formula; space group; system; functional; remark; cell volume per atom [Å³ per atom]; lab value
Ga2PBi; P-4m2, No. 115; -; DFT (r2SCAN); -; 25.6; -
Hf3Ti2In; Cmmm; -; HISS; -; 20.6; -
KF2; I4/mmm, No. 139; -; r2SCAN+SOC; -; 16.3; -
HfZrS3Te; Cm, No. 8; -1.5% biaxial strain parallel to (100); r2SCAN+D3(BJ); -; 24.6; -
PtAlSn; F-43m; -; PET-OMAD-S (machine-learned potential); -; 19.4; -
LaFeO3 (lanthanum ferrite); Imma, No. 74; -; hybrid DFT (HSE06); doubtful; 12.2; LaFeO3 (Pnma): volume = 12.11 Å³/atom (diffraction)
Cs2AgTaSe4; Fddd, No. 70; -; DFT (r2SCAN); -; 36.3; -
CoGe (cobalt monogermanide); P6/mmm, No. 191; -; MACE-MPA-0 (machine-learned potential); -; 13.7; -
LiCuSc2Te4; I-42m, No. 121; -; DFT (r2SCAN); -; 32.0; -
Ba2ZnAl7; P-4m2; -; revTPSS; -; 22.7; -
Mg2HgZnTe4; Pmm2, No. 25; -; mBEEF; -; 32.6; -
Ga5PBi2Sb2; R3m, No. 160; -; r2SCAN+D4; -; 27.9; -
Zn2SnSiSbAs3; P1, No. 1; -; SevenNet-l3i5 (machine-learned potential); -; 25.8; -
SmAg2In; I4/mmm, No. 139; -; SevenNet-l3i5 (machine-learned potential); -; 22.3; SmAg2In (Fm-3m): volume = 21.45 Å³/atom (diffraction)
La3Y3Zn3Mg2Al; Imm2, No. 44; -; MACE-MPA-0 (machine-learned potential); -; 26.4; -
Cr3Si; Pm-3n; -; DFT (r2SCAN); -; 11.2; volume = 11.81 Å³/atom (diffraction)